DFT results

formula	symmetry	system	theory	remark	highest Γ-point phonon frequency [cm⁻¹]	measured
monoclinic InAl3Sb2As2	#8	-	PET-MAD-S 1.6+D3(BJ) (machine-learned potential)	without LO-TO splitting	360	-
tetragonal TaPt	#129	under biaxial strain of +3% in the (100) plane, other dimensions fixed	DFT (PBEsol)	without LO-TO splitting	166	-
IrGa	P63/mmc	-	DFT (r2SCAN)	without LO-TO splitting	331	-
tetragonal Sc3Mn2Zn	#123	-	MACE-MPA-0 (machine-learned potential)	without LO-TO splitting	191	-
tetragonal BaAg2Si2	#139	-	HISS	without LO-TO splitting	393	-
orthorhombic Mg2HgZnTe4	#25	+1.6% biaxial strain parallel to (100)	r2SCAN+D3(BJ)	without LO-TO splitting	263	-
monoclinic Lu2ZrO5	#15	-	DFT (r2SCAN)	without LO-TO splitting	707	-
orthorhombic AgNCO	#63	-	HSE06+D3(BJ)	without LO-TO splitting	2252	-
monoclinic Rb3LiI8	#8	-	DFT (PBEsol)	without LO-TO splitting	252	-
rhombohedral BaCaBiPO6	#146	-	DFT (PBEsol)	without LO-TO splitting	729	-
Mg2AgInSe4	I-42m	at 3 GPa	DFT (PBEsol)	without LO-TO splitting	305	-
trigonal NbMo3Se7Te	#156	P = 4.5 GPa	r2SCAN+D3(BJ)	without LO-TO splitting	352	-
trigonal CdTiSeO6	#149	-	PET-OMAD-S+D3(BJ) (machine-learned potential)	without LO-TO splitting	684	-
Ag4LaY	F-43m	-	hybrid DFT (HSE06)	without LO-TO splitting	175	-
cubic KTaO3	-	under +1.2% shear between [001] and [110]	DFT (PBEsol)	without LO-TO splitting	533	unstrained KTaO3 (Pm-3m): highest zone-centre phonon = 543 cm⁻¹ (powder, 300 K, infrared reflectivity)
beta-Si3N4	P63/m	-	DFT (r2SCAN)	without LO-TO splitting	1069	highest zone-centre phonon = 1047 cm⁻¹ (Raman)
tetragonal AgGa3As2Se2	#115	+1.2% biaxial strain parallel to (110)	PET-MAD-S 1.6+D3(BJ) (machine-learned potential)	without LO-TO splitting	273	-
rhombohedral CaBi2HfO6	#146	-	DFT (PBEsol)	without LO-TO splitting	639	-
trigonal RbLiTeF6	#149	-	DFT (PBEsol)	without LO-TO splitting	504	-
Na2InGaH4	Amm2	-	DFT (r2SCAN)	without LO-TO splitting	1671	-
hexagonal Ca3NSb	#194	-	DFT (r2SCAN)	without LO-TO splitting	613	-
Rb4HCl2Br	P2/m	+1% uniaxial strain along [100]	DFT (r2SCAN)	without LO-TO splitting	446	-
trigonal Ta2TiSi2C5	#156	under biaxial strain of -4.5% in the (11-20) plane, other dimensions fixed	DFT (PBEsol)	without LO-TO splitting	870	-
La2AgAuIn2Ga4	C2	+0.8% biaxial strain in the (001) plane	DFT (r2SCAN)	without LO-TO splitting	218	-